crystal	space group	method	result	experiment
RhBa2O4(001) surface	I4/mmm	r2SCAN	surface energy 0.46 J/m2	-
ordered Ga1.5Al0.5O3(010) surface	P-1	r2SCAN	adsorption energy of whole H2 in r2SCAN -0.05 eV	-
Ba8Ta16PoO23(PO4)16	C2	r2SCAN	density 5.58 g/cm³; energy above competing phases 41 meV/atom; cohesive energy 6.39 eV/atom	-
CuPt(211) surface	Fd-3m	r2SCAN	surface energy 1.86 J/m2	-
Mn3CdSi2O8	Pmn21	r²SCAN+U	overpotential of oxygen evolution 0.58 V; free energy of the step from OH to O 1.46 eV; free energy of adsorbed OH 0.55 eV; distance from 1.6 eV of the free energy of the step from OH to O 0.14 eV	-
GaBe2PN4	Pmn21	r2SCAN	density 4.23 g/cm³; energy above competing phases -15 meV/atom; cohesive energy 5.18 eV/atom	-
Nb4VS4	C2/m	PBEsol	shear modulus 74 GPa; Young's modulus 191 GPa	-
Zr2LiN3	Immm	r2SCAN	calculated least direct gap 1.12 eV	-
GdNaGe28Te6Se24	P1	r2SCAN	volume 25.0 Å³/atom	-
Ti5Sc2O13	Cmcm	r2SCAN	electronic permittivity by r2SCAN 5.25	-
Dy2O3	Pbcn	r2SCAN	volume 14.0 Å³/atom	Dy2O3 (Ia-3): volume 15.01 Å³/atom (diffraction)
Ga2ZnGeAs4(102) surface	I-4	r2SCAN	surface energy 0.72 J/m2	-
Mo4Mn3MgO16	P2	r²SCAN+U	volume 11.3 Å³/atom	-
gamma-In2Se3	P61	HSE06+D3	calculated band gap 1.97 eV	band gap 2.0 eV (γ, approximate)
ordered Ta0.5Nb0.5C	Fd-3m	r2SCAN	formation energy -0.67 eV/atom	-
Zn2Y3SrSi2Sb2	R-3m	r2SCAN	magnetic moment 0.00 μB/atom	-